crystal, symmetry, case, theory, remark, result, experiment
C8H4Cr2Te8P2, "Cmce, no. 64", -, rVV10, -, volume 21.2 Å³ per atom, -
stannite Cu2ZnSiS4, I-42m, -, DFT-PBEsol, -, volume 17.6 Å³ per atom, "Cu2ZnSiS4 (Pmn21): volume 18.26 Å³/atom (296 K, diffraction)"
Cu2Sn2P3Sb, "C2, no. 5", -, MACE-MPA-0 (machine-learned potential), without LO-TO splitting, top optical phonon 304 cm⁻¹, -
HfNi4S4, "I-42m, no. 121", -, SevenNet-l3i5 (machine-learned potential), -, energy of formation -0.59 eV per atom, -
C5H4N2O3Se2, "P-1, no. 2", -, r²SCAN+D3(BJ), -, theoretical band gap 2.28 eV, -
RbLaAs, "Imm2, no. 44", -, DFT-r2SCAN, -, density of states within about 0.2 eV of the Fermi level 0.576 states/eV per atom, -
Sr4In2Zn6Sn3Ge5, "Fmm2, no. 42", -0.75% biaxial strain in the (001) plane, DFT-r2SCAN, -, longest distance from Zn to its first shell of neighbours 2.841 Å; strain normal to the (001) plane 0.396 %, -
Mn3FePb2F12, "C2, no. 5", -, PBE0, -, theoretical band gap 4.00 eV, -
TaCoIrAl5, "Pmm2, no. 25", -, MACE-MPA-0 (machine-learned potential), -, shear modulus (Hill average) 64.55 GPa; Young's modulus (Hill average) 171.0 GPa; Poisson's ratio (Hill average) 0.324; longitudinal speed of sound in a polycrystal 5.494 km/s; transverse speed of sound in a polycrystal 2.802 km/s; elastic Debye temperature 385.0 K, -
Co6PdGe4, P3m1, -, DFT-HSE06, -, net moment 0.82 μB per atom, -
InGa5P2As4, "Pm, no. 6", "+2.4% biaxial strain in the (001) plane, other dimensions held", DFT-PBEsol, doubtful: the gap is so narrow that the bands may be inverted, mean electron mass 0.02 electron masses, -
Cu2HgSiS4, "I-42m, no. 121", -, DFT-r2SCAN, -, theoretical smallest direct gap 0.699 eV, -